First-principles data

ZrN (space group P6_3/mmc, hexagonal), (10-10)-oriented surface, 11.0-Å-thick slab; PBE; work function Φ: 3.42 eV [measured: ZrN (Fm-3m): work function 3.9 eV]
L12-ordered Au3Ag, (1 1 1)-oriented surface, 4.7-Å-thick slab; PET-OMAD-S (machine-learned potential); surface energy: 0.96 J/m²
pyrite-type RuO2, (1 1 0)-oriented surface, 5.1-Å-thick slab; r2SCAN (remark: doubtful: it includes the strain energy of another functional's geometry); surface energy: 1.97 J/m²
SnSi2Ge3 (space group I-4m2, tetragonal), (1 0 0)-oriented surface, hydrogen-terminated film, 8.1 Å thick; LDA; electron affinity: 3.33 eV
TaGa3 (space group I4/mmm, tetragonal); PBEsol; volume per atom: 15.6 Å³/atom [measured: volume 16.05 Å³/atom (diffraction)]
Nb2CN (space group C2/m, monoclinic), (0 1 0)-oriented surface, 4.7-Å-thick slab; PBE; surface energy: 2.65 J/m²
ordered Sn0.5Si0.5O2 (space group P2_1/c, monoclinic); PBE; volume per atom: 10.1 Å³/atom
Zr3NbMo2N6 (space group Cm, monoclinic); MACE-MPA-0 (machine-learned potential); ΔH_f: -0.99 eV/atom
H16As3PF4 (space group Cm); SevenNet-l3i5+D3(BJ) (machine-learned potential); ΔH_f: -0.33 eV/atom
Zr2InC MAX phase (space group P63/mmc), Zn substituting for In, 1 in 8; PBEsol; density of states N(E) averaged over approximately E_F ± 0.4 eV: 0.407 states/eV per atom
ordered RuGe0.5Si0.5 (space group P2_1, monoclinic); PBEsol; arithmetic mean of the Voigt and Reuss shear moduli: 99.59 GPa; Young's modulus (Voigt–Reuss–Hill average): 258.4 GPa
ordered Ga0.25Al0.75P0.5As0.5 (space group P1, triclinic), neutral phosphorus-on-arsenic antisite (P_As) (next to 2 Al and 2 Ga), supercell size: 32 atoms, reference: pure elements; PBE (remark: doubtful: it includes the strain energy of another functional's geometry); formation enthalpy: -0.28 eV
wurtzite InN (space group P6_3mc, hexagonal), (10-10)-oriented surface, 12.3-Å-thick slab; r2SCAN+rVV10; electron affinity: 4.94 eV [measured: InN (P63mc): electron affinity 5.8 eV (approximate value)]
SbNbTe4 (space group Pmn2_1, orthorhombic), two-dimensional crystal, 1-layer-thick film; LDA; density of states N(E) averaged over approximately E_F ± 0.2 eV: 0.544 states/eV per atom
ordered Hf0.5Zr0.5H2 (space group C2/m, monoclinic), (0 1 0)-oriented surface, 7.0-Å-thick slab; PBE; density of states N(E) averaged over approximately E_F ± 0.2 eV: 0.365 states/eV per atom
β-Sn3N4; LDA (remark: doubtful: the gap is so narrow that the bands may be crossed or inverted); calculated band-gap energy: 0.13 eV [measured: Sn3N4 (γ, spinel, Fd-3m): band gap 1.55 eV]
CoCuAl2 (space group Cmme, orthorhombic), (1 1 0)-oriented surface, 6.4-Å-thick slab; PBE; ⟨d_NN⟩: 2.451 Å; slab thickness between the outermost nuclei: 4.526 Å; minimum nearest-neighbour distance: 2.395 Å
rutile-type iridium dioxide, bismuth at the iridium position, 1 out of 8; PBE; density of states N(E) averaged over approximately E_F ± 0.4 eV: 0.499 states/eV per atom
ordered Mg0.25Cd0.25Zn0.5O (space group Amm2, orthorhombic); LDA; ΔH_f: -1.72 eV/atom
ordered Sc0.5Al0.25In0.25N (space group Pmmm, orthorhombic); MACE-MPA-0+D3(BJ) (machine-learned potential); bulk modulus B: 215 GPa
Li (space group Fm-3m), (110) surface, 7.6 Å film; PBEsol; work function Φ: 3.00 eV [measured: Li (phase not stated): work function 2.9 eV (polycrystal, flagged as not well substantiated, field emission)]
ZrNb3 (space group Cmmm, orthorhombic), (0 1 0)-oriented surface, 7.2-Å-thick slab; PBEsol; ⟨d_NN⟩: 2.812 Å; slab thickness between the outermost nuclei: 4.996 Å; minimum nearest-neighbour distance: 2.753 Å
ZnSiBi2 (space group R3m); PBE; volume per atom: 31.9 Å³/atom
Ti4AlGeC2 (space group P-6m2), under -1.2% of biaxial strain in the (0001) plane (on the ordered crystal's own axes); PBE; a-axis lattice constant: 3.041 Å; c-axis lattice parameter: 13.45 Å
Mn2NiZn (space group P4/mmm, tetragonal); PET-OMat-S (machine-learned potential); C44: 100.3 GPa
Sb2S3 (space group R-3m, rhombohedral), two-dimensional crystal, number of layers: 2; LDA; IP: 5.85 eV
half-Heusler MgCuSb, zinc at the copper position (Zn_Cu), 1/8 substitution; rev-vdW-DF2; density of states N(E) averaged over approximately E_F ± 0.4 eV: 0.168 states/eV per atom
ordered CuBr0.5Cl0.5 (space group P-4m2, tetragonal); PBE+SOC; volume per atom: 21.6 Å³/atom
Ga3Al4As7 (space group Cm, monoclinic), tin at the gallium position (Sn_Ga) (site 2 of 3), 1/9 substitution; PBE; a-axis lattice constant: 7.095 Å; unit-cell edge length b: 4.102 Å; c-axis lattice parameter: 23.39 Å; mean distance between the dopant and its 4 nearest neighbours: 2.670 Å; volumetric strain based on volume per atom: 1.924 %
hcp Cu, (0001)-oriented surface, 14.9-Å-thick slab; PBE; density of states N(E) averaged over approximately E_F ± 0.2 eV: 0.349 states/eV per atom
Ti2AlC MAX phase, (11-20)-oriented surface, 7.6-Å-thick slab; PET-OMAD-S (machine-learned potential); surface energy: 2.56 J/m²
ordered WGe0.5Si1.5 (space group Amm2, orthorhombic); PET-OMAD-S (machine-learned potential); volume per atom: 13.8 Å³/atom